According to SevenNet-l3i5 (machine-learned potential), CdMnSeTe (Cm) has a lowest zone-center optical phonon frequency (negative if imaginary) of 27.24 cm-1.
At the r2SCAN meta-GGA level, NdOBr (P4/nmm) (remark: not the ground state) shows a largest local magnetic moment (spin contribution) of 2.707 μ_B.
According to r2SCAN meta-GGA, TiWAl2Ru2 (Imm2) has a calculated bandgap of 0.00 eV.
At the PET-OMAD-S+D3(BJ) (machine-learned potential) level, In4Al2B2Sb3As5 (Amm2) shows a mean atomic volume of 23.9 Å³ per atom.
At the DFT (PBEsol) level, alpha-LiAlO2 (R-3m) shows a static dielectric constant ε0 of 11.3.
According to DFT (PBE), Li8PbO6 (R-3) has a mean atomic volume of 9.8 Å³ per atom. When it is measured, the volume is 9.24 Å³/atom (diffraction).
According to r2SCAN meta-GGA, CrNbF6 (I4/mmm) (+1.5% biaxial strain parallel to (001)) has a mean atomic volume of 17.5 Å³ per atom. When unstrained CrNbF6 (I4/mmm) is measured, the volume is 16.22 Å³/atom (293 K, diffraction).
According to DFT (PBE), C2Si (P3m1) has a density of 3.202 g/cc, a mean nearest-neighbor separation of 1.726 Å, a length of lattice vector a of 2.942 Å, a c-axis lattice parameter of 7.212 Å and an average of the 4 shortest interatomic distances from the C site of 1.782 Å.